First-principles data

Q: What does r2SCAN give for YSeF [C2/m]?
A: The atomic volume is 21.2 Å3/atom.
In the lab, YSeF (Pnma) shows a volume of 21.28 Å³/atom (diffraction).